Formula  Space group  Case  Functional  Remark  Result  experimental value
CuMnO2  C2/m  -  r²SCAN  not the ground state  largest spin moment on one atom 3.754 μB  ordered moment 3.03 μB (for Mn, roughly, at 4 K, by neutron diffraction, on a powder)
VLi5F8  Cmmm, no. 65  -  PBE+U  -  largest spin moment on one atom 1.900 μB  -
GaVCGe  P3m1  at 4.5 GPa  PBEsol  doubtful  largest spin moment on one atom 0.294 μB  -
Fe3Co2Ni  P4/mmm  -  r²SCAN  -  largest spin moment on one atom 2.980 μB  -
Mg2GeCrO5  P4/nmm  -  PBE+U  -  largest spin moment on one atom 3.710 μB  -
CrBiO3  R32, no. 155  -1% uniaxial strain along [0001]  PBE0  -  largest spin moment on one atom 2.475 μB  unstrained CrBiO3 (monoclinic distorted perovskite, C2/c): ordered moment 2.55 μB (powder, for Cr, neutron diffraction)
CrCuO2  C2/m, no. 12  -  optB88-vdW+U  -  largest spin moment on one atom 2.908 μB  CrCuO2 (R-3m): ordered moment 2.8 μB (for Cr, give or take 0.2, the largest moment of an elliptical helix, at 5 K, by neutron diffraction, on a single crystal)
Mn20Mo3C6  Fm-3m, no. 225  -  PBE  -  largest spin moment on one atom 1.020 μB  -
CdV3O7  R-3  -  r²SCAN  -  largest spin moment on one atom 0.950 μB  -
HfFeCsF7  Cmcm, no. 63  -  r²SCAN  -  largest spin moment on one atom 3.730 μB  -
VCu2AgO4  C2/c, no. 15  -  PBE+U  -  largest spin moment on one atom 0.000 μB  -
Sr2GdAu8Sn3  Pnnm  -  PBE+U  -  largest spin moment on one atom 6.920 μB  -
Ni3MnLi4O8  R-3m, no. 166  -  PBE+U  -  largest spin moment on one atom 3.100 μB  -
Gd2O2Se  P-3m1  -  PBE+U  -  largest spin moment on one atom 6.842 μB  -
Sr2MnO4  I4/mmm  +2.25% shear strain between [100] and [001]  LDA  -  largest spin moment on one atom 2.398 μB; energy relative to the unstrained cell 1.413 meV/atom; shear stress 1.663 GPa  unstrained Sr2MnO4 (K2NiF4 type, I4/mmm): ordered moment 2.42 μB (for Mn, along c, neutron diffraction)
HfTi2VO8  Pm  -  HSE06  -  largest spin moment on one atom 0.784 μB  -